Q: What does DFT-PBEsol give for monoclinic intermetallic PtPd2Ni6 (space group C2/m)?
A: The volume per atom is 12.0 Å³/atom.

Task: estimate the DFT-r2SCAN result for tetragonal intermetallic Mo2Ir3Zn (space group P4/mmm).
Answer: volume per atom 14.4 Å³/atom

Task: estimate the DFT-PBEsol result for monoclinic LiFeBr2I2 (space group C2) ((001) in-plane biaxial strain of -1.5%).
Answer: volume per atom 33.0 Å³/atom

Task: estimate the mBEEF result for BeO (space group P42/mnm) (+1% biaxial strain in the (100) plane).
Answer: volume per atom 7.2 Å³/atom
In experiments on unstrained BeO (P42/mnm), the volume is 6.97 Å³/atom (diffraction).

Q: What does optB88-vdW give for triclinic NaSeO4 (space group P-1) (remark: doubtful: it relaxed to a cell whose proportions differ from the given one's by over 8%)?
A: The volume per atom is 14.1 Å³/atom.

Task: estimate the DFT-r2SCAN result for monoclinic intermetallic Rh2Ir4In7Sn (space group Pm).
Answer: volume per atom 20.5 Å³/atom

Q: What does r2SCAN+rVV10 give for monoclinic GeClBr (space group C2/m) (at a pressure of 4 GPa)?
A: The volume per atom is 24.3 Å³/atom.

Q: What does r2SCAN+rVV10 give for triclinic C2H7N3Se2 (space group P-1)?
A: The volume per atom is 10.4 Å³/atom.